Simulation summary

Calculations on the (110) surface of tetragonal CaLi2Se4Si in I-42m with r²SCAN+rVV10 yield a γ_surf of 0.51 J/m².

Calculations on orthorhombic HfMnP in Pnma with r²SCAN yield a volume of 14.3 A^3/atom.

With r²SCAN+U, we obtain for tetragonal MoNiO6Sr2 in I4/m a volume of 12.2 A^3/atom. When it is measured, the volume is 12.16 Å³/atom (diffraction).

Calculations on hexagonal FeInO3 with r²SCAN+U yield a ρ of 6.14 g/cc and an E_compound − E_competing phases of 11 meV atom⁻¹.

With PBEsol, we obtain for monoclinic S5Sc6 in C2/m a bulk modulus K of 97 GPa.

Calculations on orthorhombic GeIrY in Pnma with r²SCAN yield a volume of 18.7 A^3/atom.

Calculations on rhombohedral Al2Fe15Nd2 in R-3m with r²SCAN yield a volume of 14.4 A^3/atom.

With r²SCAN, we obtain for hexagonal FeLi3O7Si2 in P63 a volume of 10.4 A^3/atom.